Formula	Symmetry	System	Theory	Result	lab value
Th(PO₄)I	Cmcm	-	r²SCAN+rVV10	energy of formation -2.86 eV per atom	-
Ba₃ZnON₂	P4/mmm	-	HSE06 hybrid DFT	net moment 0.00 μB per atom	-
Bi2Te3-type In₂Te₃	-	-	HSE06 hybrid DFT	calculated band gap 0.00 eV	In2Te3 (F-43m): band gap 1.2 eV
MnGe₂F₆	C2/c	-	r²SCAN+U	net moment 0.00 μB per atom	-
BeCO₃	C222₁	-	r²SCAN0	volume 7.3 Å³ per atom	-
La6Os6Cu2Br3	P3m1	-	GGA-PBE	net moment 0.00 μB per atom	-
NiCoS₄	P2/m	double counting: fixed, kelvin: 600	PBEsol+DMFT at 600 K with a fixed double counting, paramagnetic	paramagnet's gap by DMFT 0.0 eV; mass enhancement by DMFT 2.4; electronic heat capacity coefficient γ by DMFT, per formula unit 27.6 mJ/(mol K²); paramagnet's largest lasting local moment along one axis by DMFT 0.8 μB; largest instantaneous local moment along one axis by DMFT 1.52 μB	-
Zr2FeP2	P21/m	-	r²SCAN+rVV10	net moment 0.36 μB per atom	-
TlTaOCl₄	C2	-	r²SCAN+rVV10	energy of formation -1.87 eV per atom	-
Ca₃N	P6₃/mcm	-	r²SCAN+rVV10	volume 29.1 Å³ per atom	-
U₄O₉	Pm-3m	-	r²SCAN+U	shear modulus 87.5 GPa; Young's modulus 233 GPa	-
GeSi₂O₆	I-42d	gap: HSE06	the Bethe-Salpeter equation (on r²SCAN's bands)	binding energy of the lowest singlet exciton by the Bethe-Salpeter equation 1.531 eV; height of the lowest singlet exciton above the lowest triplet 398.1 meV	-
rhodochrosite (MnCO₃)	-	-	r2SCAN meta-GGA	density 3.73 g/cm³; energy above competing phases -87 meV/atom; cohesive energy 5.61 eV/atom	density 3.7 g/cm³ (rhodochrosite, at STP)
Mg₂In₄GaSn	P4/mmm	-	GGA-PBE	energy of formation -0.04 eV per atom	-
ThFeNi₂Pt₂	Cmmm	-	r2SCAN meta-GGA	volume 16.0 Å³ per atom	-
Li₂FeCrO₄	P2/c	-	GGA-PBE	volume 9.0 Å³ per atom	-
PbAu2S2	C2/c	-	optB86b-vdW	net moment 0.00 μB per atom	-
hexagonal GaTe	-	-	HSE06 hybrid DFT	calculated least direct gap 1.50 eV	GaTe (P63/mmc): smallest direct gap 1.45 eV (film, optical transmission)
K₂Se₂	P-62m	-	r²SCAN+rVV10	net moment 0.00 μB per atom	-
Na₆(C₂)(CN₂)₂	C2/m	-	r2SCAN meta-GGA	energy of formation -0.36 eV per atom	-
Zr₄VOs₅	P4/m	-	GGA-PBE	density 13.43 g/cm³; energy above competing phases 74 meV/atom; cohesive energy 7.64 eV/atom; states at Fermi level 0.42 per eV per atom	-
Sr8YNi	P-3m1	-	r2SCAN meta-GGA	volume 48.8 Å³ per atom	-
lonsdaleite (C)	P6₃/mmc	-	r²SCANh	net moment 0.00 μB per atom	-
Cs4Au6S5	P31m	-	HSE06 hybrid DFT	calculated least direct gap 3.16 eV	-